Calculated properties

[PET-OMat-S+D3(BJ) (machine-learned potential)] TiSn₂S₂Se₄ (Cm), bismuth on the selenium site (site 1 of 4), on 1 of 12 sublattice sites: ΔE_sub = 0.70 eV
[r2SCAN+D3(BJ)-ATM] NbVN₂ (P-6m2), carbon on the nitrogen site (next to 6 V), on 1 of 24 sublattice sites: density of electronic states g(E) within roughly 0.4 eV on either side of the Fermi level = 0.334 states/eV per atom
[HSE06] ordered In₀.₂Ga₀.₄Al₀.₄N (I4mm), (110) facet, 4.3 Å thick layer: EA = 3.12 eV
[rVV10] La₃ScH₄I₈ (Imm2): average volume per atom = 28.7 Å³/atom
[r²SCAN] IrCo4Pt (P-3m1), (10-10) surface, 4.5 Å film: surface energy per unit area = 2.24 J m-2
[optB88-vdW] ordered SbGaS₀.₅Te₁.₅Se (Cm) (remark: doubtful: it includes the strain energy of another functional's geometry): energy relative to the composition-weighted average of Sb₂Ga₂SSe₅ and Sb₂Ga₂STe₅ in their Cm forms = 20.52 meV/atom
[BLYP] RuPdGeSi (Pmn2₁), (010) facet, 11.3 Å thick layer: work function φ = 4.23 eV
[HSE06] ferroelectric LN (R3c), palladium on the niobium site, on 1 of 8 sublattice sites: computed widest band gap in the vicinity of the Fermi level = 1.753 eV, computed energy separation between the highest filled and lowest empty states = 0.544 eV, total magnetization of the cell = 1 μB, largest atomic spin magnetic moment = 0.241 μB; vs experimental value: undoped LiNbO3 (R3c): band gap = 3.76 eV (powder, diffuse reflectance)
[HSE06] ordered Hf₀.₂₅Zr₀.₇₅Sb₀.₅P₀.₅ (P3m1), (11-20) facet, 7.6 Å thick layer: density of electronic states g(E) within roughly 0.2 eV on either side of the Fermi level = 0.405 states/eV per atom
[PET-MAD-S 1.6 (machine-learned potential)] Ag₂SiSTe₂ (Cmc2₁): Θ_D (elastic) = 172.5 K
[PBEsol] CaHgBr₂ (R-3m), (11-20) facet, 6.2 Å thick layer: surface energy per unit area = 0.21 J m-2
[r²SCAN] Tl2LiAgIBrCl2 (Pmm2): electron band mass = 0.69 m₀
[LDA] LaBS3 (P21/m): harmonic average of the effective mass of holes over crystal directions = 0.545 m₀
[PET-OMAD-S (machine-learned potential)] CaPtZn3 (Cmcm), (110) surface, 10.3 Å film: surface energy per unit area = 0.95 J m-2
[optPBE-vdW] RbHS (rubidium hydrogen sulfide) (R3m), neutral missing rubidium atom, vs. pure elements, 36 atoms/cell (remark: doubtful: it includes the strain energy of another functional's geometry): E_f = 3.68 eV
[EAM (force field)] Pt₈Pd (I4/mmm), (110) facet, 5.9 Å thick layer: surface energy per unit area = 2.31 J m-2